In experiments on Yb2Ti2O7 (Fd-3m), the ordered moment is 0.95 μB (for Yb, at 0.06 K, by neutron diffraction, on a powder). At the DFT (LDA) level, pyrochlore ytterbium titanate shows a local spin moment on Yb of 0.77 μ_B.
In experiments on YbP (Fm-3m), the ordered moment is 0.79 μB (for Yb). According to DFT (PBEsol), ytterbium monophosphide (Fm-3m, #225) has a local spin moment on Yb of 0.00 μ_B.